HSE06 run on Rb₄In₄Po₃Te (space group No. 8) (remark: doubtful: it includes the strain energy of another functional's geometry) finished: formation energy = -0.68 eV per atom
r2SCAN run on Au4In3SbO8 (space group R-3m) finished: formation energy = -1.07 eV per atom
SevenNet-0 (machine-learned potential) run on Rh₂CoRu₅Ni₄ (space group No. 8) finished: formation energy = 0.13 eV per atom
r2SCAN-L run on ZrTiCu (space group No. 107) (remark: doubtful: it includes the strain energy of another functional's geometry) finished: formation energy = -0.10 eV per atom
HSE06 run on In₃Ga₃As₂Sb₄ (space group No. 8) finished: formation energy = -0.26 eV per atom
r2SCAN run on ordered InP₀.₅As₀.₂₅Sb₀.₂₅ (space group No. 156) finished: formation energy = -0.30 eV per atom
MACE-MPA-0 (machine-learned potential) run on ordered Ba₀.₂₅Ca₀.₇₅Se (space group No. 123) finished: formation energy = -1.97 eV per atom
r2SCAN+D3(BJ)+SOC run on PdGeBi (space group No. 12) (remark: doubtful: it includes the strain energy of another functional's geometry) finished: formation energy = -0.15 eV per atom
PBEsol run on InGa3Al2As2Sb4 (space group P1) finished: formation energy = -0.16 eV per atom
r2SCAN run on Ag₃Sn (space group No. 194) finished: formation energy = 0.02 eV per atom; vs measured: Ag3Sn (ε, Pmmn): formation enthalpy = -16.7 kJ/mol, or -0.0433 eV/atom (298 K, nominal composition Ag0.744Sn0.256, tin solution calorimetry)
LDA run on TiPt₇ (space group No. 139) (remark: doubtful: it includes the strain energy of another functional's geometry) finished: formation energy = -0.48 eV per atom
MS-B86bl run on Al2C (space group P63/mmc) (remark: doubtful: it includes the strain energy of another functional's geometry) finished: formation energy = -0.07 eV per atom
optB86b-vdW run on Cr₂Rh₃Zn (space group No. 123) (remark: doubtful: it includes the strain energy of another functional's geometry) finished: formation energy = -0.07 eV per atom
PET-OMat-S (machine-learned potential) run on Ti₂RuSi₂ (space group No. 127) finished: formation energy = -0.80 eV per atom
r2SCAN run on Ag₂CdSiSe₂Te₂ (space group No. 42) finished: formation energy = -0.31 eV per atom
HSE06 run on TaMo2BC (space group Pmc21) (remark: doubtful: it includes the strain energy of another functional's geometry) finished: formation energy = -0.10 eV per atom
PET-OMAD-S (machine-learned potential) run on CuIn (space group P6/mmm) finished: formation energy = -0.03 eV per atom
WC run on mullite-type Bi₂Al₄O₉ (remark: doubtful: it includes the strain energy of another functional's geometry) finished: formation energy = -2.48 eV per atom
SCAN+rVV10 run on CsKPdH6 (space group F-43m) finished: formation energy = -0.31 eV per atom
r2SCAN run on ZrNbMn2 (space group Fm-3m) finished: formation energy = 0.07 eV per atom
LDA run on Ge₂PtSe₂Te₂ (space group No. 12), ultrathin sheet, 1-layer-thick film (remark: doubtful: it includes the strain energy of another functional's geometry) finished: formation energy = -0.18 eV per atom
r2SCAN run on Mg₂Cd₄TeSe₅ (space group No. 1) finished: formation energy = -0.93 eV per atom
PBEsol run on Ni₃Ge (space group No. 139) finished: formation energy = -0.29 eV per atom; vs measured: Ni3Ge (Pm-3m): formation enthalpy = -117 kJ/mol
r2SCAN run on Mn₄Al₃Zn (space group No. 139) finished: formation energy = -0.25 eV per atom
r2SCAN run on Ta₅V₃Mo₄Os₄ (space group No. 215) finished: formation energy = -0.38 eV per atom
PBEsol run on Zr3W3C5 (space group Cm) finished: formation energy = -0.54 eV per atom
HSE06+D3(BJ) run on MgGa₂Te₄ (space group No. 166) finished: formation energy = -0.54 eV per atom
PBEsol run on B2 HfRu (space group Pm-3m) finished: formation energy = -0.79 eV per atom; vs measured: formation enthalpy = -184 kJ/mol (by calorimetry)
HSE06 run on Ir₇NiSnGe₃ (space group No. 8) (remark: doubtful: it includes the strain energy of another functional's geometry) finished: formation energy = -0.17 eV per atom
PBEsol run on Sr₂GaSiN (space group No. 11) finished: formation energy = -0.66 eV per atom
TM run on BaSrNiSbO₆ (space group No. 216) finished: formation energy = -2.08 eV per atom
PBEsol run on MgLa₃AlS₇ (space group No. 173) finished: formation energy = -1.92 eV per atom